Simulation summary

[HSE06] GeP (R3m) (remark: doubtful): calculated lowest direct bandgap = 1.719 eV; vs measured: GeP (C2/m): band gap 0.9 eV
[SCAN+rVV10] Ca2InO3Cl (P4/nmm): calculated lowest direct bandgap = 3.836 eV